Calculated properties

According to r2SCAN+rVV10, a sheet of Bi3SbTe6 (Pm) (2 layers) has a theoretical band gap E_g of 0.79 eV. According to r²SCAN, BeGeP4SnZn (I-4) has a theoretical band gap E_g of 1.31 eV. At the r²SCAN level, MoS4W (Pmma) shows a theoretical band gap E_g of 0.87 eV. When MoS4W (alloy, P63/mmc) is measured, the band gap is 1.4 eV (photoluminescence at ambient conditions). At the DFT-LDA level, the CoSiV (110) surface (F-43m) (9.5 Å film) shows a theoretical band gap E_g of 0.00 eV. According to HSE06@PBE, the MgS5Zn4 (100) surface (Imm2) (3.8 Å film) has a theoretical band gap E_g of 4.14 eV. According to HSE06@PBE, the (11-20) surface of YNaOS (P3m1) (8.5 Å film) has a theoretical band gap E_g of 3.93 eV. At the r2SCAN+rVV10 level, a sheet of MoAsBr (R3m) (1 layer) shows a theoretical band gap E_g of 0.91 eV. At the PBE0@PBE level, a two-dimensional crystal of 10H-lead iodide (P3m1) (1 layer) shows a theoretical band gap E_g of 4.04 eV. Experimentally, PbI2 (R-3m) has a band gap of 2.8 eV (film, 2 layers, scanning tunnelling spectroscopy). At the GGA-PBEsol level, Co4Pt2Ni (C2/m) shows a theoretical band gap E_g of 0.00 eV. At the HSEsol level, a (001) film of Co3Se4 (about 11 Å thick, with Te for the outermost Se) shows a theoretical band gap E_g of 0.00 eV. At the GW (G0W0@PBE) level, AlBP2 (P-4m2) shows a theoretical band gap E_g of 1.31 eV. According to GGA-PBEsol, a (11-20)-oriented film of titanium monosulfide (about 11 Å thick) has a theoretical band gap E_g of 0.00 eV. According to HSE06@PBE, the (11-20) surface of SrBiSbO6 (P312) (5.4 Å film) has a theoretical band gap E_g of 2.97 eV. According to GGA-PBEsol, tetragonal zirconia has a theoretical band gap E_g of 3.96 eV. Measurements on it find a band gap of 5.8 eV (tetragonal). According to HSE06@PBE, GeO15Sn2W3 (Cm) has a theoretical band gap E_g of 4.03 eV. According to GGA-PBEsol, delafossite CuGaO2 (R-3m) has a theoretical band gap E_g of 0.93 eV. In experiments on it, the band gap is 2.55 eV (powder, optical absorption).